Simulation summary

When rhombohedral LaGaO<sub>3</sub> (R-3c, No. 167) is calculated with r2SCAN meta-GGA, the volume is 12 Å³/atom. As measured, LaGaO3 (R-3c) has a volume of 11.91 Å³/atom (diffraction).
When demicheleite-(Cl) (BiSCl) (Pnma, No. 62) is calculated with r2SCAN+D4, the volume is 26 Å³/atom. Experimentally, BiSCl (Pnma) has a volume of 25.79 Å³/atom (diffraction).
We ran PET-OMat-S+D3(BJ) (machine-learned potential) on ordered Cd<sub>0.8</sub>Mg<sub>0.2</sub>Se<sub>0.1</sub>S<sub>0.1</sub>Te<sub>0.8</sub> (P1, No. 1) and found that its volume is 33 Å³/atom.
We ran r2SCAN meta-GGA on CaFeC (P4/nmm, No. 129) and found that its volume is 16 Å³/atom.
We ran LAK on B<sub>4</sub>As<sub>3</sub>P (P-43m, No. 215) and found that its volume is 13 Å³/atom.
When ZnPb4Se4Te (I4mm) is calculated with r2SCAN meta-GGA, the volume is 29 Å³/atom.
When SrAu<sub>3</sub>Si<sub>2</sub> (C2/m, No. 12) is calculated with DFT (PBEsol), the volume is 20 Å³/atom.
We ran DFT (PBEsol) on Pb6Sn2Te3S5 (Cm) and found that its volume is 28 Å³/atom.
When GaAl4PAs4 (Imm2) is calculated with HSE06 hybrid DFT, the volume is 22 Å³/atom.
We ran r2SCAN meta-GGA on SrAuN (P4/nmm) and found that its volume is 19 Å³/atom.
When YScSn (P4/nmm, No. 129) is calculated with r2SCAN meta-GGA, the volume is 27 Å³/atom.
We ran HSE06 hybrid DFT on tetragonal SiS<sub>2</sub> and found that its volume is 22 Å³/atom. When SiS2 (I-42d) is measured, the volume is 21.34 Å³/atom (diffraction).
We ran r2SCAN+D3(BJ) on Zr<sub>2</sub>O<sub>2</sub>TeS (Cm, No. 8) and found that its volume is 18 Å³/atom.
We ran HSE06 hybrid DFT on ZnSnSb2 (I-42d) and found that its volume is 32 Å³/atom.
When Ag2InGaSeTe3 (P1) is calculated with MACE-MPA-0 (machine-learned potential), the volume is 32 Å³/atom.
When Pb<sub>2</sub>Ge<sub>5</sub>Se<sub>5</sub>Te<sub>2</sub> (Imm2, No. 44) is calculated with DFT (PBEsol), the volume is 25 Å³/atom.
We ran DFT (PBEsol) on RhPd<sub>4</sub>Ni<sub>4</sub> (I4/mmm, No. 139) and found that its volume is 13 Å³/atom.
We ran HSE06 hybrid DFT on Ac<sub>2</sub>Cu<sub>2</sub>O<sub>2</sub>SeS (Imma, No. 74) and found that its volume is 19 Å³/atom.
We ran MACE-MPA-0 (machine-learned potential) on Cs3TlCd2Ti2O8 (P-4) and found that its volume is 21 Å³/atom.
We ran r2SCAN+rVV10 on As5P3 (P1) and found that its volume is 22 Å³/atom.
We ran HSE06 hybrid DFT on Y<sub>2</sub>ZnSi (C2/m, No. 12) and found that its volume is 22 Å³/atom.
We ran HSE06 hybrid DFT on BaMg<sub>2</sub>As<sub>2</sub> (I4/mmm, No. 139) and found that its volume is 26 Å³/atom.
We ran DFT (PBEsol) on MgBeCdSe<sub>3</sub> (Cc, No. 9) and found that its volume is 23 Å³/atom.
We ran EAM (force field) on MgAuAg3 (Cmcm) (remark: doubtful: it relaxed to a cell whose proportions differ from the given one's by over 8%) and found that its volume is 18 Å³/atom.
We ran r2SCAN meta-GGA on Nb<sub>3</sub>IrPt<sub>2</sub> (P4/mmm, No. 123) and found that its volume is 16 Å³/atom.
We ran HSE06 hybrid DFT on SnTiO<sub>3</sub> (P2<sub>1</sub>/m, No. 11) and found that its volume is 15 Å³/atom.
When Nb4Co2Ag (Cmmm) is calculated with DFT (PBEsol), the volume is 15 Å³/atom.
We ran HSE06 hybrid DFT on FrYS2 (R-3m) and found that its volume is 30 Å³/atom.
We ran DFT (PBEsol) on Ir<sub>8</sub>Pd (I4/mmm, No. 139) and found that its volume is 14 Å³/atom.
When Cd2YAg (Imm2) is calculated with SevenNet-0 (machine-learned potential), the volume is 22 Å³/atom.
We ran r2SCAN meta-GGA on LiNi<sub>2</sub>Si (Fm-3m, No. 225) and found that its volume is 10 Å³/atom.
When Rh<sub>2</sub>PdZn<sub>3</sub> (P4/mmm, No. 123) is calculated with r2SCAN meta-GGA, the volume is 14 Å³/atom.